Cd3Zn2STe4 (No. 8), -3.6% equibiaxial strain in (010) by HSE06 -> lattice constant a 14.13 Å, lattice constant b 4.564 Å, lattice constant c 10.43 Å, density 5.726 g/cm³, mean distance to the nearest neighbour 2.581 Å, shortest distance from Te to its first shell of neighbours 2.616 Å
La2Ag2O5 (No. 12), under 8 GPa pressure by r2SCAN -> lattice constant a 12.54 Å, lattice constant b 4.174 Å, lattice constant c 5.137 Å, density 7.488 g/cm³, mean distance to the nearest neighbour 2.135 Å, shortest distance from Ag to its first shell of neighbours 2.070 Å
AlBAs2 (No. 115) by r2SCAN -> lattice constant a 3.660 Å, lattice constant c 5.417 Å, density 4.295 g/cm³, mean distance to the nearest neighbour 2.223 Å, shortest distance from B to its first shell of neighbours 2.163 Å, longest distance from B to its first shell of neighbours 2.163 Å
chalcopyrite AgGaSe2 (I-42d), +2.4% uniaxial strain along [110] by HSE06 -> lattice constant a 6.102 Å, lattice constant c 10.88 Å, density 5.506 g/cm³, mean distance to the nearest neighbour 2.487 Å, shortest distance from Se to its first shell of neighbours 2.426 Å, longest distance from Se to its first shell of neighbours 2.694 Å [experiment: unstrained AgGaSe2 (chalcopyrite, I-42d): a = 5.973, c = 10.88 Å, density = 5.7 g/cm³ (298 K)]
Ti4RuAg (No. 123) by r2SCAN -> lattice constant a 3.027 Å, lattice constant c 10.61 Å, density 6.839 g/cm³, mean distance to the nearest neighbour 2.736 Å
AgAl7 (Fmmm) by r2SCAN -> lattice constant a 5.711 Å, lattice constant b 7.979 Å, lattice constant c 11.38 Å, density 3.800 g/cm³, mean distance to the nearest neighbour 2.821 Å
ScSbNi2O6 (No. 146) by HSE06 (remark: not the ground state) -> lattice constant a 5.167 Å, lattice constant c 14.03 Å, density 5.836 g/cm³, mean distance to the nearest neighbour 2.003 Å, shortest distance from Ni to its first shell of neighbours 2.038 Å, longest distance from Ni to its first shell of neighbours 2.151 Å [experiment: a = 5.164, c = 14.001 Å (100 K, neutron powder diffraction)]
Mo3Cr (Immm), +1% biaxial strain in the (001) plane by r2SCAN -> lattice constant a 3.117 Å, lattice constant b 4.408 Å, lattice constant c 8.619 Å, density 9.529 g/cm³, mean distance to the nearest neighbour 2.650 Å, shortest distance from Mo to its first shell of neighbours 2.641 Å